Computed values

Within DFT (PBEsol), Si-II is found to have a density of states within about 0.2 eV of the Fermi level of 0.353 states/eV per atom and a mean Fermi velocity of 12.63 10⁵ m/s.

Within PBE+D3(BJ), SnPtSe4 (P2/m, No. 10) is found to have a volume of 22.5 Å³ per atom.

Sc2InGaO6 (R3, No. 146) (+1.5% (0001) biaxial strain) was studied in DFT (PBE) (remark: doubtful), where its hole mass (harmonic mean over directions) equals 2.870 m_e.

vacancy-ordered double perovskite Rb2SnCl6 was studied in PBE+D3, where its volume equals 30.6 Å³ per atom. As measured, it has a volume of 28.94 Å³/atom (diffraction).

Within PET-MAD-S 1.6 (machine-learned potential), Al2AsSb (P-4m2, No. 115) (uniaxially strained by +1% along [110]) is found to have a lowest optical phonon at the zone centre (negative if imaginary) of 82.76 cm⁻¹.

Ga3PAs2 (Imm2, No. 44) was studied in DFT (PBE), where its lattice constant a equals 4.005 Å, its lattice constant b equals 12.01 Å, its lattice constant c equals 5.662 Å, its density equals 4.754 g/cm³, its mean distance to the nearest neighbour equals 2.421 Å and its shortest distance from As to its first shell of neighbours equals 2.473 Å.

Within MACE-MPA-0 (machine-learned potential), BaSrHfNbO6 (P4/nmm, No. 129) is found to have a formation energy of -3.19 eV per atom.

Cu7Al2Ga2 (P-6m2) (+1% uniaxial strain along [1-100]) was studied in PET-MAD-S 1.6 (machine-learned potential), where its energy relative to the unstrained cell equals 0.658 meV/atom and its uniaxial stress, positive in tension equals 1.655 GPa.